Simulation summary

BiNbO₄ (I4₁/a)
functional: PBEsol
calculated Eg^dir: 3.029 eV
experiment: BiNbO4 (P-1): band gap = 3.36 eV (powder, diffuse reflectance)

AuCuSnBi(112̄0) (P3m1), 4.4 Å thick film
functional: r2SCAN
average DOS within approximately ±0.2 eV of the Fermi level: 0.472 states/eV per atom

ScNi2Cu4 (I4/mmm), Ta substituting for Sc, 1 in 4
functional: r2SCAN
average DOS within approximately ±0.4 eV of the Fermi level: 0.667 states/eV per atom

Mg₂CrFeAl₂O₈ (Imm2)
functional: optPBE-vdW
remark: not the ground state
cell volume per atom: 10.2 Å3/atom